Computed values

triclinic Br2 Cl6 I3 Sb1 (space group P-1) (under an applied pressure of 1.5 GPa) was studied in rVV10 (remark: without LO-TO splitting), where its top optical phonon equals 330 cm-1.
A15 Cr3Ge ((001) biaxial strain, ε = -3%) was studied in HSE06 (remark: without LO-TO splitting), where its top optical phonon equals 387 cm-1.
tetragonal Al4 Ir5 Mo2 Ru1 (space group I4/mmm) ([100] axis strained uniaxially by +1.6%) was studied in PET-MAD-S 1.6 (machine-learned potential) (remark: without LO-TO splitting), where its top optical phonon equals 403 cm-1.
Within vdW-DF3-opt2, Na2CsNbO4 (space group I-42m) (remark: without LO-TO splitting) is found to have a top optical phonon of 788 cm-1.
monoclinic Ga2 N4 Sn1 Zn1 (space group Pm) was studied in PBEsol (remark: without LO-TO splitting), where its top optical phonon equals 684 cm-1.
tetragonal Ca8 Li1 Pd3 (space group P422) was studied in MACE-MPA-0 (machine-learned potential) (remark: without LO-TO splitting), where its top optical phonon equals 272 cm-1.
AgTlS (space group P4/nmm) was studied in r²SCAN+rVV10 (remark: without LO-TO splitting), where its top optical phonon equals 235 cm-1.
Within PBEsol, monoclinic ordered Ga0.5Al0.5BP2 (space group Pm) ((100) biaxial strain, ε = -0.8%) (remark: without LO-TO splitting) is found to have a top optical phonon of 725 cm-1.
Within PET-OMAD-S (machine-learned potential), cubic Ge1 Mg2 O4 (space group Fd-3m) ([001] axis strained uniaxially by -3%) (remark: without LO-TO splitting) is found to have a top optical phonon of 751 cm-1. Measurements on unstrained Ge1 Mg2 O4 (Fd-3m) find a highest zone-centre phonon of 777 cm⁻¹ (powder, Raman).
orthorhombic Ge1 Zr1 (space group Cmcm) was studied in LDA (remark: without LO-TO splitting), where its top optical phonon equals 259 cm-1.
Within PBEsol, triclinic Ga1 P1 S1 Se3 (space group P1) ((001) biaxial strain, ε = +1.5%) (remark: without LO-TO splitting) is found to have a top optical phonon of 501 cm-1.
Within r2SCAN, Lu2ScSn3O6 (space group C2/m) (remark: without LO-TO splitting) is found to have a top optical phonon of 577 cm-1.
rhombohedral S1 Si1 Te1 (space group R-3m) ((0001) biaxial strain, ε = -1.5%) was studied in HSE06+D3(BJ) (remark: without LO-TO splitting), where its top optical phonon equals 466 cm-1.
Within PBEsol, monoclinic Ge1 Si3 Ti3 W1 (space group Pm) (remark: without LO-TO splitting) is found to have a top optical phonon of 422 cm-1.
Within BEEF-vdW, 1T-SnS2 ((10-10) biaxial strain, ε = +0.8%) (remark: without LO-TO splitting) is found to have a top optical phonon of 328 cm-1. Measurements on unstrained SnS2 (P-3m1) find a highest zone-centre phonon of 339 cm⁻¹ (single crystal, room-temperature far-infrared reflectivity).
tetragonal Ba3 O4 Pt1 (space group I4/mmm) was studied in HSE06 (remark: without LO-TO splitting), where its top optical phonon equals 640 cm-1.
Within HSE06, Ta3Nb2W (space group Cmmm) (remark: without LO-TO splitting) is found to have a top optical phonon of 204 cm-1.
Within SevenNet-l3i5 (machine-learned potential), tetragonal In4 Lu1 Sc3 (space group I4/mmm) (remark: without LO-TO splitting) is found to have a top optical phonon of 183 cm-1.
triclinic Nb2 O8 Pd3 (space group P-1) was studied in PBEsol (remark: without LO-TO splitting), where its top optical phonon equals 766 cm-1.
Within MACE-MPA-0 (machine-learned potential), tetragonal Cd1 Zr4 (space group I4/mmm) (remark: without LO-TO splitting) is found to have a top optical phonon of 154 cm-1.
monoclinic Ge1 Pb1 S6 Se2 Zr2 (space group Cm) (under an applied pressure of 4.5 GPa) was studied in r²SCAN+D3(BJ) (remark: without LO-TO splitting), where its top optical phonon equals 535 cm-1.
Within r2SCAN, tetragonal ordered BeZn0.5Hg0.5S2 (space group P-42m) ((001) biaxial strain, ε = -1%) (remark: without LO-TO splitting) is found to have a top optical phonon of 546 cm-1.
Within r2SCAN, rock-salt MgSe (space group Fm-3m) (sheared by +3.6% between the [110] and [001] axes) (remark: without LO-TO splitting) is found to have a top optical phonon of 184 cm-1.
Within PET-OMAD-S (machine-learned potential), B2NP (space group Pmn21) (remark: without LO-TO splitting) is found to have a top optical phonon of 990 cm-1.